Compound & Space group & Case & Theory & Remark & Result & lab value \\
\hline
PtAg & Pmmn & - & DFT-LDA & doubtful: it includes the strain energy of another functional's geometry & energy of formation 0.00 eV/atom & - \\
CuInSn & F-43m & +2% uniaxial strain along [100] & PET-MAD-S 1.6 (machine-learned potential) & - & energy relative to the unstrained cell 1.266 meV/atom; uniaxial stress, positive in tension 0.986 GPa & - \\
Co3Fe2Mn5 & P4/mmm, #123 & biaxial ε∥ = -2%, (100) plane & DFT (PBEsol) & doubtful: the average over energy may be far from the value at the Fermi level itself, and can even change the other way & density of states within about 0.2 eV of the Fermi level 0.965 states/eV per atom & - \\
cubic perovskite caesium magnesium fluoride & - & initialized in the P4/mbm phase & PET-MAD-S 1.6 (machine-learned potential) & - & energy relative to the Pm-3m structure 0.00 meV/atom & - \\
Mn4Si7 & P-4c2 & -1.6% uniaxial strain along [001] & HISS & doubtful & hole mass (harmonic mean over directions) 1.546 m_e & - \\
In2O2ClBr & Pmm2, #25 & at the lattice parameters of Tl2O2ClBr & vdW-DF-C09 & doubtful & hole mass (harmonic mean over directions) 2.117 m_e & - \\
Pb2Hg3Rb2S8 & P-1, #2 & - & AM05 & - & calculated smallest direct gap 1.094 eV & - \\
Cd6S5Se & R3m, #160 & - & DFT (PBEsol) & - & hole mass (harmonic mean over directions) 0.320 m_e & - \\
Pd4Fr8SbAs3 & Imm2, #44 & - & DFT (PBEsol) & - & energy of formation -0.28 eV/atom & - \\
AlGa3Pt4Sr2 & P-4m2, #115 & - & DFT (r2SCAN) & - & calculated band gap 0.00 eV & - \\
HgNi4Hf & F-43m, #216 & - & TM & - & energy of formation -0.36 eV/atom & - \\
AgAlS2 & R3m & - & r2SCAN50 & - & calculated band gap 5.33 eV & AgAlS2 (chalcopyrite, I-42d): band gap = 3.13 eV \\
Ni5Pd2Co & Cmmm, #65 & - & DFT (PBEsol) & - & net moment 0.70 μB/atom & - \\
Al3GaP4 & Amm2, #38 & - & hybrid DFT (HSE06) & - & volume 20.4 Å³/atom & - \\
Co5Pt4Ni & Pmmm & - & DFT (PBEsol) & - & volume 12.5 Å³/atom & - \\
Hg3Pd4Ta2 & C2/m, #12 & - & WC & - & density of states within about 0.2 eV of the Fermi level 0.609 states/eV per atom & - \\
AgBSe2 & C2/c, #15 & - & hybrid DFT (HSE06) & - & volume 19.2 Å³/atom & - \\
FeHf3Sc2 & P63/mmc, #194 & - & SevenNet-l3i5 (machine-learned potential) & without LO-TO splitting & top optical phonon 240 cm-1 & - \\
PtZnLa2O6 & C2/m, #12 & - & hybrid DFT (HSE06) & - & calculated smallest direct gap 3.414 eV & - \\
La2CoNiC & P4/mmm & - & DFT (r2SCAN) & - & elastic constant C33 308.8 GPa; elastic constant C44 12.21 GPa; Poisson's ratio (Hill average) 0.340 & - \\
SbNSe & P21/c, #14 & biaxial ε∥ = -1%, (001) plane & rev-vdW-DF2 & - & calculated band gap 0.86 eV & - \\
PuAl2 & Fd-3m & - & optB86b-vdW+SOC & not the ground state & net moment 1.66 μB/atom & - \\
Ti2TaSn & P42/mmc & +2% biaxial strain in the (001) plane & DFT (PBEsol) & - & volume 18.1 Å³/atom & - \\
BaNa2SiSe4 & I-42m, #121 & - & rVV10 & - & mean electron mass 0.45 m_e & - \\
SnTiBa2S6 & P4mm, #99 & biaxial ε∥ = -0.8%, (001) plane & DFT (r2SCAN) & - & volume 25.8 Å³/atom & - \\
Al3Cu2NiZrSc2 & Amm2, #38 & - & DFT (r2SCAN) & - & energy of formation -0.56 eV/atom & - \\
Ta2MnAu9 & P4/mmm & - & DFT (r2SCAN) & doubtful & volume 17.6 Å³/atom & - \\
IrWO4 & Cmmm, #65 & biaxial ε∥ = +0.5%, (100) plane & PET-OMAD-S (machine-learned potential) & - & volume 11.0 Å³/atom & - \\
chalcopyrite CuBSe2 & I-42d, #122 & - & SevenNet-l3i5 (machine-learned potential) & - & energy of formation -0.12 eV/atom & - \\
CaO6Br2 & C2/c & - & SevenNet-0 (machine-learned potential) & - & lowest optical phonon at the zone centre (negative if imaginary) -35.19 cm⁻¹ & - \\
silicon monophosphide (SiP) & R-3m, #166 & - & r2SCAN+D3(BJ) & - & volume 20.2 Å³/atom & SiP (Cmc21): volume = 20.64 Å³/atom (293 K, diffraction) \\
CoMoWTi & Imm2, #44 & - & hybrid DFT (HSE06) & doubtful: the cells may be in different spin or electronic states, so their differences needn't come from the stated change & energy of formation -0.03 eV/atom & - \\